With HSE06, we obtain for beta-MgAgSb (space group P4/nmm) a volume of 22 Å³ per atom. Experimentally, MgAgSb (I-4c2) has a volume of 22.27 Å³/atom (diffraction). Calculations on Hf3NiIr2Cu3Al3 (space group Imm2) with PBEsol yield a volume of 15 Å³ per atom. With r2SCAN, we obtain for orthorhombic ZrTiGe2O8 (space group Immm) (at 10 GPa) a volume of 10 Å³ per atom. With r2SCAN, we obtain for orthorhombic WAlO4 (space group Cmmm) (+2.4% biaxial strain in the (010) plane) a volume of 10 Å³ per atom. In experiments on unstrained WAlO4 (C2/m), the volume is 9.78 Å³/atom (diffraction). Calculations on B20 CoSi (-1.5% uniaxial strain along [111]) with HISS yield a volume of 10 Å³ per atom. Calculations on tetragonal SbSO (space group I4/mmm) (-1% uniaxial strain along [110]) with r2SCAN yield a volume of 17 Å³ per atom. Calculations on TaMo3N4 (space group P-3m1) with N12 yield a volume of 10 Å³ per atom. Calculations on TaP (space group R3m) with PET-OMat-S (machine-learned potential) yield a volume of 16 Å³ per atom.